Crystal, Space group, Case, Theory, Remark, ω_max(Γ) [cm⁻¹], expt.
BaCl4Fr2, #139, -, HSE06, without LO-TO splitting, 214, -
delta′-niobium(III) nitride, -, -0.8% uniaxial strain along [0001], HSE06, without LO-TO splitting, 702, -
AuSn2, #166, -, SOGGA, without LO-TO splitting, 115, -
Ga2Ni3W, #123, -, SevenNet-0 (machine-learned potential), doubtful: it relaxed to a cell whose proportions differ from the given one's by over 8%; without LO-TO splitting, 224, -
Ag2PbS2Te, #44, -, PBEsol, without LO-TO splitting, 271, -
cobalt monoboride, #62, "+1.6% biaxial strain in the (001) plane, other dimensions held", r2SCAN, without LO-TO splitting, 691, -
wurtzite mercury(II) sulfide, -, -, PBEsol, without LO-TO splitting, 284, HgS (P3121): highest zone-centre phonon = 342 cm⁻¹ (Raman and infrared spectroscopy)
B2PSb, #160, at 8 GPa, PBEsol, without LO-TO splitting, 818, -